| crystal | symmetry | case | method | remark | result | experimental value |
|---|---|---|---|---|---|---|
| NbSiC2 | R3m | - | PET-OMat-S (machine-learned potential) | - | elastic constant C44 48.33 GPa; Poisson's ratio (Hill) 0.312; polycrystalline longitudinal elastic wave velocity vl 7.744 km/s; polycrystalline transverse sound velocity 4.051 km/s; θD^el 581.7 K | - |
| Mo4S4Se3Te | P3m1 | - | PET-OMAD-S+D3(BJ) (machine-learned potential) | - | elastic constant C44 26.27 GPa | - |
| titanium tin sulfide (TiSn3S8) | R-3m, No. 166 | - | PET-OMat-S (machine-learned potential) | - | elastic constant C44 24.30 GPa; Poisson's ratio (Hill) 0.224; polycrystalline longitudinal elastic wave velocity vl 4.279 km/s; polycrystalline transverse sound velocity 2.552 km/s; θD^el 293.9 K | - |
| tin lead silicide (SnPbSi6) | P-42m, No. 111 | in the unit cell of SnGeSi6 | MACE-MPA-0 (machine-learned potential) | - | elastic constant C44 29.54 GPa; Poisson's ratio (Hill) 0.387; polycrystalline longitudinal elastic wave velocity vl 5.469 km/s; polycrystalline transverse sound velocity 2.350 km/s; θD^el 279.9 K | - |
| calcium antimonide (Ca2Sb) | I4/mmm, No. 139 | in the unit cell of La2Sb | PET-OMAD-S (machine-learned potential) | - | elastic constant C44 21.19 GPa; Poisson's ratio (Hill) 0.162; polycrystalline longitudinal elastic wave velocity vl 4.147 km/s; polycrystalline transverse sound velocity 2.635 km/s; θD^el 272.5 K | - |
| Fe8Co7Ni | P4/mmm | - | EAM (force field) | - | elastic constant C44 125.7 GPa; Poisson's ratio (Hill) 0.339 | - |
| NbVCN | P3m1, No. 156 | - | PET-OMat-S (machine-learned potential) | - | elastic constant C44 91.88 GPa; Poisson's ratio (Hill) 0.306; polycrystalline longitudinal elastic wave velocity vl 8.110 km/s; polycrystalline transverse sound velocity 4.284 km/s; θD^el 661.5 K | - |
| wurtzite AlAs | P6_3mc, No. 186 | - | PET-OMat-S (machine-learned potential) | - | elastic constant C44 34.44 GPa | - |
| rutile MgF2 | P42/mnm | on the lattice of FeF2 | MACE-MPA-0 (machine-learned potential) | - | elastic constant C44 34.26 GPa | unstrained MgF2 (P42/mnm): C44 = 56.5 GPa (single crystal) |
| tetragonal GaAgS2 | - | - | MACE-MPA-0 (machine-learned potential) | - | elastic constant C44 27.76 GPa; Poisson's ratio (Hill) 0.351; polycrystalline longitudinal elastic wave velocity vl 4.265 km/s; polycrystalline transverse sound velocity 2.042 km/s; θD^el 243.2 K | C44 = 24.1 GPa (tetragonal, single crystal, 298 K), Poisson's ratio = 0.37, Debye temperature = 255 K |
| B1 TaC | - | - | optB86b-vdW | - | elastic constant C44 178.3 GPa; Poisson's ratio (Hill) 0.228; polycrystalline longitudinal elastic wave velocity vl 6.630 km/s; polycrystalline transverse sound velocity 3.937 km/s; θD^el 581.2 K | C44 = 190 GPa (B1, single crystal, neutron data), Poisson's ratio = 0.24 (298 K), Debye temperature = 616 K (calorimetric, per gram-atom of alloy, low-temperature heat capacity) |
| half-Heusler MgCuBi | F-43m | - | DFT (PBE) | - | elastic constant C44 35.54 GPa; Poisson's ratio (Hill) 0.266; polycrystalline longitudinal elastic wave velocity vl 3.694 km/s; polycrystalline transverse sound velocity 2.084 km/s; θD^el 244.1 K | - |
| GaLuO3 | R-3 | - | SevenNet-0 (machine-learned potential) | - | elastic constant C44 67.95 GPa; Poisson's ratio (Hill) 0.341; polycrystalline longitudinal elastic wave velocity vl 5.631 km/s; polycrystalline transverse sound velocity 2.768 km/s; θD^el 406.4 K | - |
| Ge3Si | P-4m2, No. 115 | - | GFN1-xTB (tight binding) | - | elastic constant C44 43.95 GPa; Poisson's ratio (Hill) 0.283; Vickers hardness (empirical model) 5.557 GPa; polycrystalline longitudinal elastic wave velocity vl 5.316 km/s; polycrystalline transverse sound velocity 2.924 km/s; θD^el 337.7 K | - |
| Hg3Cd3SSe5 | P3m1, No. 156 | - | Stillinger-Weber (force field) | - | elastic constant C44 22.97 GPa; Poisson's ratio (Hill) 0.296; polycrystalline longitudinal elastic wave velocity vl 3.579 km/s; polycrystalline transverse sound velocity 1.928 km/s; θD^el 212.5 K | - |
| Li2PbNP | P4/mmm | on the lattice of Li2PbNAs | PET-OMAD-S (machine-learned potential) | - | elastic constant C44 18.99 GPa | - |
| intermetallic Zr2FeAu3 | R-3m, No. 166 | - | EAM (force field) | - | elastic constant C44 35.45 GPa; Poisson's ratio (Hill) 0.388; polycrystalline longitudinal elastic wave velocity vl 4.224 km/s; polycrystalline transverse sound velocity 1.810 km/s; θD^el 231.9 K | - |
| Al2SeS | R3m, No. 160 | - | SevenNet-l3i5+D3(BJ) (machine-learned potential) | - | elastic constant C44 1.50 GPa | - |
| intermetallic CoAg | P-3m1, No. 164 | - | MACE-MPA-0 (machine-learned potential) | - | elastic constant C44 33.37 GPa; Poisson's ratio (Hill) 0.339; polycrystalline longitudinal elastic wave velocity vl 4.401 km/s; polycrystalline transverse sound velocity 2.171 km/s; θD^el 295.9 K | - |
| Pt | Fm-3m, No. 225 | - | DFT (PBE) | - | elastic constant C44 75.29 GPa; Poisson's ratio (Hill) 0.385; polycrystalline longitudinal elastic wave velocity vl 4.069 km/s; polycrystalline transverse sound velocity 1.759 km/s; θD^el 236.5 K | C44 = 76.5 GPa (single crystal, 300 K), Poisson's ratio = 0.377 (293 K), longitudinal speed of sound = 4.08 km/s (polycrystal), transverse speed of sound = 1.747 km/s (cubic, 0 K), Debye temperature = 240 K (compiled low-temperature limit) |
| indium gallium aluminum oxide (InGa2AlO6) | R3, No. 146 | - | MACE-MPA-0 (machine-learned potential) | - | elastic constant C44 73.69 GPa; Poisson's ratio (Hill) 0.300; polycrystalline longitudinal elastic wave velocity vl 7.002 km/s; polycrystalline transverse sound velocity 3.746 km/s; θD^el 571.6 K | - |
| NbTaCN | P3m1, No. 156 | - | PET-MAD-S 1.6 (machine-learned potential) | - | elastic constant C44 161.3 GPa; Poisson's ratio (Hill) 0.240; polycrystalline longitudinal elastic wave velocity vl 6.575 km/s; polycrystalline transverse sound velocity 3.847 km/s; θD^el 572.8 K | - |
| cadmium tin oxide (CdSnO3) | R32, No. 155 | - | MACE-MPA-0+D3(BJ) (machine-learned potential) | - | elastic constant C44 48.61 GPa; Poisson's ratio (Hill) 0.350; polycrystalline longitudinal elastic wave velocity vl 5.472 km/s; polycrystalline transverse sound velocity 2.630 km/s; θD^el 373.5 K | CdSnO3 (perovskite structure, Pnma): longitudinal speed of sound = 6.33 km/s (polycrystal), transverse speed of sound = 3.38 km/s (polycrystal) |
| KYSn2O6 | P4/mmm | - | MACE-MPA-0 (machine-learned potential) | - | elastic constant C44 78.47 GPa; Poisson's ratio (Hill) 0.259; polycrystalline longitudinal elastic wave velocity vl 6.886 km/s; polycrystalline transverse sound velocity 3.925 km/s; θD^el 546.0 K | - |
| barium cadmium phosphide (BaCd2P2) | P-3m1, No. 164 | in the unit cell of BaCd2As2 | CHGNet 0.3.0 (machine-learned potential) | - | elastic constant C44 7.03 GPa; Poisson's ratio (Hill) 0.397; polycrystalline longitudinal elastic wave velocity vl 2.785 km/s; polycrystalline transverse sound velocity 1.150 km/s; θD^el 126.3 K | - |
| intermetallic Co3Cu3Al2 | R-3m, No. 166 | - | SevenNet-l3i5 (machine-learned potential) | - | elastic constant C44 38.80 GPa; Poisson's ratio (Hill) 0.395; polycrystalline longitudinal elastic wave velocity vl 5.595 km/s; polycrystalline transverse sound velocity 2.328 km/s; θD^el 343.8 K | - |
| anti-rutile Ti2N | - | - | MACE-MPA-0 (machine-learned potential) | - | elastic constant C44 125.3 GPa; Poisson's ratio (Hill) 0.267; polycrystalline longitudinal elastic wave velocity vl 8.516 km/s; polycrystalline transverse sound velocity 4.805 km/s; θD^el 689.2 K | - |
| barium strontium tungsten oxide (BaSrW2O8) | I-4, No. 82 | - | PET-OMat-S (machine-learned potential) | - | elastic constant C44 24.43 GPa; Poisson's ratio (Hill) 0.309; polycrystalline longitudinal elastic wave velocity vl 3.878 km/s; polycrystalline transverse sound velocity 2.037 km/s; θD^el 266.3 K | - |
| lanthanum vanadium nitride (LaVN2) | P4/mmm, No. 123 | - | PET-OMat-S (machine-learned potential) | not the ground state | elastic constant C44 93.63 GPa; Poisson's ratio (Hill) 0.289; polycrystalline longitudinal elastic wave velocity vl 6.154 km/s; polycrystalline transverse sound velocity 3.353 km/s; θD^el 459.5 K | - |
| Y3AlO6 | R3 | - | MACE-MPA-0 (machine-learned potential) | - | elastic constant C44 71.06 GPa; Poisson's ratio (Hill) 0.303; polycrystalline longitudinal elastic wave velocity vl 6.970 km/s; polycrystalline transverse sound velocity 3.706 km/s; θD^el 524.1 K | - |
| MgHfBi2 | R-3m | - | PET-OMAD-S (machine-learned potential) | - | elastic constant C44 32.47 GPa; Poisson's ratio (Hill) 0.331; polycrystalline longitudinal elastic wave velocity vl 2.971 km/s; polycrystalline transverse sound velocity 1.494 km/s; θD^el 167.2 K | - |
| molybdenum tungsten sulfide (Mo2WS9) | P-3m1, No. 164 | - | PET-MAD-S 1.6 (machine-learned potential) | - | elastic constant C44 60.79 GPa | - |